L12 LaSn3 (Pm-3m) by GGA-PBEsol → lattice parameter a 4.737 Å; vs observed: a = 4.782 Å (ordered Cu3Au type)
HfTi5N6 (P-1), substitutional O impurity at the N site (next to 2 Hf and 4 Ti), 1/12 substitution by GGA-PBEsol → lattice parameter a 3.017 Å, unit-cell parameter b 5.233 Å, length of lattice vector c 7.961 Å, mean distance between the dopant and its 6 nearest neighbours 2.212 Å, volumetric strain based on volume per atom 0.232 %
VS2 (P-3m1) by PBE+D3(BJ) → lattice parameter a 3.140 Å, length of lattice vector c 5.607 Å, density 3.991 g/cm³, average nearest-neighbor distance ⟨d_NN⟩ 2.332 Å, average spacing between neighboring layers 5.607 Å; vs observed: a = 3.22, c = 5.75 Å
ordered In0.5Ga0.5As (P3m1) by GGA-PBE → lattice parameter a 4.213 Å, length of lattice vector c 6.954 Å
NiPtSi (P31m), substitutional As impurity at the Si site (next to 6 Ni and 3 Pt), 1/9 substitution by GGA-PBEsol → lattice parameter a 6.474 Å, length of lattice vector c 3.223 Å, mean distance between the dopant and its 9 nearest neighbours 2.551 Å, volumetric strain based on volume per atom 0.826 %
rhombohedral Bi2Se3 by r2SCAN+D3(BJ) → lattice parameter a 4.143 Å, length of lattice vector c 29.26 Å, density 7.501 g/cm³, average nearest-neighbor distance ⟨d_NN⟩ 2.897 Å, average spacing between neighboring layers 9.752 Å; vs observed: a = 4.156, c = 28.736 Å (powder X-ray diffraction), density = 7.7 g/cm³ (293 K)
NbSiC2 (R3m), substitutional Al impurity at the Si site, doped with 25% aluminum by GGA-PBEsol → lattice parameter a 3.234 Å, length of lattice vector c 16.36 Å, mean distance between the dopant and its 4 nearest neighbours 2.032 Å, volumetric strain based on volume per atom 1.808 %
elpasolite Cs2NaYF6, substitutional Lu impurity at the Y site, 1/4 substitution by r²SCAN → lattice parameter a 9.000 Å, mean distance between the dopant and its 6 nearest neighbours 2.147 Å, volumetric strain based on volume per atom -0.424 %
Mg3SbAs (Pmm2) by GGA-PBEsol → lattice parameter a 4.609 Å, unit-cell parameter b 4.368 Å, length of lattice vector c 6.513 Å, density 3.414 g/cm³, average nearest-neighbor distance ⟨d_NN⟩ 2.722 Å, mean bond length at the Sb site for 6-fold coordination 2.846 Å
ordered W0.5Mo0.5Te2 (Pmn2_1) by PBE+D3(BJ) → lattice parameter a 3.485 Å, unit-cell parameter b 6.293 Å, length of lattice vector c 13.40 Å, density 8.933 g/cm³, average nearest-neighbor distance ⟨d_NN⟩ 2.738 Å, average spacing between neighboring layers 6.698 Å
GaSe, nanosheet by GGA-PBEsol → lattice parameter a 3.742 Å, average nearest-neighbor distance ⟨d_NN⟩ 2.445 Å, out-of-plane distance between the outermost atoms 4.777 Å, mean bond length at the Ga site for 4-fold coordination 2.452 Å
beta-InSe, substitutional Zn impurity at the In site, 1/16 substitution by PBE+D3(BJ) → lattice parameter a 4.037 Å, length of lattice vector c 16.46 Å, mean distance between the dopant and its 4 nearest neighbours 2.522 Å, volumetric strain based on volume per atom -1.582 %
Na2PtH6 (Fm-3m), substitutional Pb impurity at the Na site, 1/8 substitution by r²SCAN → lattice parameter a 7.306 Å, mean distance between the dopant and its 12 nearest neighbours 2.679 Å, volumetric strain based on volume per atom 2.489 %
Ca2PbTiO6 (I4/m) by GGA-PBEsol → lattice parameter a 5.544 Å, length of lattice vector c 8.088 Å, density 5.762 g/cm³, average nearest-neighbor distance ⟨d_NN⟩ 2.059 Å, mean bond length at the Ca site for 8-fold coordination 2.607 Å
orthorhombic PtSi by GGA-PBEsol → lattice parameter a 5.581 Å, unit-cell parameter b 3.606 Å, length of lattice vector c 5.911 Å, density 12.46 g/cm³, average nearest-neighbor distance ⟨d_NN⟩ 2.421 Å, shortest interatomic distance 2.421 Å; vs observed: a = 5.61, b = 3.6, c = 5.95 Å (powder, X-ray diffraction, on the paper's own axes), density = 12.394 g/cm³ (MnP type, X-ray density)
ordered PbZr0.5Ti0.5O3 (P4mm) by r²SCAN → lattice parameter a 5.646 Å, length of lattice vector c 4.326 Å, density 7.821 g/cm³, average nearest-neighbor distance ⟨d_NN⟩ 2.035 Å, mean bond length at the Pb site for 4-fold coordination 2.515 Å